Calculated properties

[GGA-PBE] γ-aluminum hydride, +2% [100] uniaxial strain: calculated smallest direct gap = 3.347 eV; vs measured: unstrained AlH3 (R-3c): optical gap = 3.72 eV (powder, UV-vis diffuse reflectance absorption edge)
[GGA-PBE] Hf2VC3 in P2/m, No. 10: volume = 11.4 Å³/atom
[PBE+D3(BJ)] NbMo3S8 in Imm2, No. 44, under biaxial strain of +0.8% in the (010) plane: volume = 17.8 Å³/atom
[PBE+U] Ni3V4O6F6 in C2, No. 5: net moment = 0.10 μB/atom
[GFN1-xTB (tight binding)] GeSi2N4 in Pm, No. 6: hole mass (harmonic mean over directions) = 1.983 m_e
[GGA-PBEsol] In3SbAs2 in P3m1, No. 156: volume = 30.2 Å³/atom
[AM05] NiTi2 in Fm-3m, No. 225: energy of formation = 0.14 eV/atom; vs measured: NiTi2 (Fd-3m): formation enthalpy = -83.68 kJ/mol (298 K)
[AM05] HgTl2Te4 in I-4 (remark: doubtful: it includes the strain energy of another functional's geometry): energy of formation = -0.09 eV/atom
[rVV10] W2Mo2SeTe7 in Pm, No. 6: volume = 26.3 Å³/atom
[SevenNet-0 (machine-learned potential)] PtRu2CoSi4 in Pm, No. 6 (remark: without LO-TO splitting): top optical phonon = 368 cm-1
[HSE06@PBE] KNaPt4Se3S3 in Cm, No. 8: calculated smallest direct gap = 1.747 eV
[GGA-PBEsol] YNi2Si2 in I4/mmm, No. 139: density of states within about 0.2 eV of the Fermi level = 0.610 states/eV per atom, Drude plasma energy (mean over directions) = 5.037 eV, Drude plasma energy (in the basal plane) = 4.514 eV, Drude plasma energy (along c) = 5.947 eV, resistivity times mean free path, ρλ (mean over directions) = 9.771 10⁻¹⁶ Ω m², resistivity times mean free path, ρλ (in the basal plane) = 11.46 10⁻¹⁶ Ω m²
[PBE+D3(BJ)] SnMoS2Se2 in P3m1: density = 5.840 g/cm³, mean distance to the nearest neighbour = 2.552 Å, lattice constant a = 3.432 Å, lattice constant c = 12.18 Å, mean distance from the Sn site to its 6 nearest neighbours = 2.626 Å
[GGA-PBEsol] TiMoVN3 in Imm2, No. 44, pressurized to 3 GPa: volume = 9.2 Å³/atom
[r2SCAN+D3(BJ)] cristobalite-type boron phosphate in I-4, No. 82, under biaxial strain of +2.25% in the (001) plane: volume = 10.6 Å³/atom; vs measured: unstrained BPO4 (I-4): volume = 10.38 Å³/atom (diffraction)
[PET-OMat-S+D3(BJ) (machine-learned potential)] CaH2O2 in P-3m1, -0.75% biaxial strain in the (0001) plane: volume = 10.5 Å³/atom; vs measured: unstrained CaH2O2 (P-3m1): volume = 10.96 Å³/atom (diffraction)